Calculated properties

When zinc monoarsenide (ZnAs) (Pbca, no. 61) (temperature: 300, grain: 1) is calculated with r²SCAN, the phonon thermal conductivity along the c axis at room temperature from r2SCAN Boltzmann transport calculations is 3.48 W/m-K. Measurements on it find a thermal conductivity of 2 W/(m K) (295 K, total conductivity measured at 2-400 K). When ZnCu$_{2}$SiSe$_{2}$S$_{2}$ (Pc, no. 7) (temperature: 300) is calculated with r²SCAN, the phonon thermal conductivity along the c axis at room temperature from r2SCAN Boltzmann transport calculations is 4.52 W/m-K. We ran r2SCAN+rVV10 on ZnMg$_{2}$S$_{3}$ (Cmc2$_{1}$, no. 36) (temperature: 300) and found that its phonon thermal conductivity along the c axis at room temperature from r2SCAN Boltzmann transport calculations is 15.59 W/m-K. When ordered MgTe$_{0.8}$S$_{0.2}$ (I$\bar{4}$, no. 82) (temperature: 300) is calculated with r2SCAN+rVV10, the phonon thermal conductivity along the c axis at room temperature from r2SCAN Boltzmann transport calculations is 7.03 W/m-K. We ran r²SCAN on CsTlCaO3 (C2/c) (temperature: 300) and found that its phonon thermal conductivity along the c axis at room temperature from r2SCAN Boltzmann transport calculations is 3.84 W/m-K. We ran r²SCAN on NaAgGa2O4 (Pc) (temperature: 300) and found that its phonon thermal conductivity along the c axis at room temperature from r2SCAN Boltzmann transport calculations is 3.24 W/m-K. We ran r²SCAN on Mg$_{2}$BaO$_{3}$ (Cmc2$_{1}$, no. 36) (temperature: 300) and found that its phonon thermal conductivity along the c axis at room temperature from r2SCAN Boltzmann transport calculations is 6.34 W/m-K. We ran r²SCAN on SnBeAg$_{2}$S$_{4}$ (I$\bar{4}$, no. 82) (temperature: 300, grain: 20) and found that its phonon thermal conductivity along the c axis at room temperature from r2SCAN Boltzmann transport calculations is 0.77 W/m-K. We ran r²SCAN on ZrHf$_{2}$N$_{4}$ (Pnma, no. 62) (temperature: 300) and found that its phonon thermal conductivity along the c axis at room temperature from r2SCAN Boltzmann transport calculations is 4.01 W/m-K. When InAl2P3 (Cc) (temperature: 300) is calculated with r²SCAN, the phonon thermal conductivity along the c axis at room temperature from r2SCAN Boltzmann transport calculations is 25.73 W/m-K. We ran r2SCAN+rVV10 on Ge$_{2}$Te$_{3}$ (C2/m, no. 12) (temperature: 300, grain: 20) and found that its phonon thermal conductivity along the c axis at room temperature from r2SCAN Boltzmann transport calculations is 0.35 W/m-K. We ran r2SCAN+rVV10 on Ga$_{4}$ZnSb$_{4}$Te (R3m, no. 160) (temperature: 300, grain: 20) and found that its phonon thermal conductivity along the c axis at room temperature from r2SCAN Boltzmann transport calculations is 15.39 W/m-K. We ran r²SCAN on Sc2TiO5 (Cmcm) (temperature: 300) and found that its phonon thermal conductivity along the c axis at room temperature from r2SCAN Boltzmann transport calculations is 9.75 W/m-K. We ran r²SCAN on Sc$_{2}$O$_{2}$Se (P$\bar{3}$m1, no. 164) (temperature: 300) and found that its phonon thermal conductivity along the c axis at room temperature from r2SCAN Boltzmann transport calculations is 10.93 W/m-K. When Sc$_{2}$Ba$_{2}$O$_{5}$ (Ima2, no. 46) (temperature: 300) is calculated with r²SCAN, the phonon thermal conductivity along the c axis at room temperature from r2SCAN Boltzmann transport calculations is 3.83 W/m-K. We ran r2SCAN+rVV10 on Ga$_{5}$P$_{3}$Se$_{3}$ (Cc, no. 9) (temperature: 300, grain: 20) and found that its phonon thermal conductivity along the c axis at room temperature from r2SCAN Boltzmann transport calculations is 11.19 W/m-K. When ordered Mg$_{0.2}$Zn$_{0.8}$O (Cm, no. 8) (temperature: 300) is calculated with r²SCAN, the phonon thermal conductivity along the c axis at room temperature from r2SCAN Boltzmann transport calculations is 22.41 W/m-K. We ran r2SCAN+rVV10 on 2H-molybdenum(IV) selenide (P6$_{3}$/mmc, no. 194) (temperature: 300) and found that its phonon thermal conductivity along the c axis at room temperature from r2SCAN Boltzmann transport calculations is 3.12 W/m-K. Measurements on it find a thermal conductivity of 2.5 W/(m K) (along c, 295 K, time-domain thermoreflectance). We ran r2SCAN+rVV10 on Si2Se (P21212) (temperature: 300) and found that its phonon thermal conductivity along the c axis at room temperature from r2SCAN Boltzmann transport calculations is 2.21 W/m-K. We ran r²SCAN on thortveitite (scandium pyrosilicate) (C2/m, no. 12) (temperature: 300) and found that its phonon thermal conductivity along the c axis at room temperature from r2SCAN Boltzmann transport calculations is 10.42 W/m-K. Measurements on it find a thermal conductivity of 9.3 W/(m K) (polycrystal, 295 K, steady-state thermoreflectance). When lanthanum oxide bromide (LaOBr) (P4/nmm, no. 129) (temperature: 300) is calculated with r2SCAN+rVV10, the phonon thermal conductivity along the c axis at room temperature from r2SCAN Boltzmann transport calculations is 2.23 W/m-K. When TaNdCa$_{2}$O$_{6}$ (P2$_{1}$, no. 4) (temperature: 300) is calculated with r²SCAN, the phonon thermal conductivity along the c axis at room temperature from r2SCAN Boltzmann transport calculations is 2.16 W/m-K. We ran r²SCAN on Sc$_{2}$SeS$_{2}$ (Fddd, no. 70) (temperature: 300) and found that its phonon thermal conductivity along the c axis at room temperature from r2SCAN Boltzmann transport calculations is 4.79 W/m-K. When GaBe$_{2}$CuSe$_{4}$ (I$\bar{4}$, no. 82) (temperature: 300) is calculated with r²SCAN, the phonon thermal conductivity along the c axis at room temperature from r2SCAN Boltzmann transport calculations is 14.28 W/m-K.